We ran HSE06 on CdPbSe4Sn2 [No. 12] and found that its theoretical band gap is 0.7 eV.

When Cu3Sn [No. 221] is calculated with LDA, the volume is 13 Å³/atom. In experiments on Cu3Sn (Cmcm), the volume is 14.28 Å³/atom (293 K, diffraction).

When SrZn3Si [I4mm] is calculated with LAK, the volume is 20 Å³/atom.

When SeTi2 [No. 129] is calculated with PBEsol (remark: doubtful), the phonon-limited resistivity at 300 K is 68 μΩ cm.

When BaCoNPdSr [No. 74] is calculated with SG4, the volume is 21 Å³/atom.

When AuPd2Zn3 [No. 123] is calculated with PET-OMAD-S (machine-learned potential), the volume is 14 Å³/atom.

We ran PBEsol on Cd3Mg3S4Te2 [No. 156] and found that its mean electron effective mass is 0.15 m_e.

When CaClI [C2/m] (-1.5% uniaxial strain along [001]) is calculated with PBEsol+D3, the lowest optical phonon at the zone centre (negative if imaginary) is 39.96 cm⁻¹.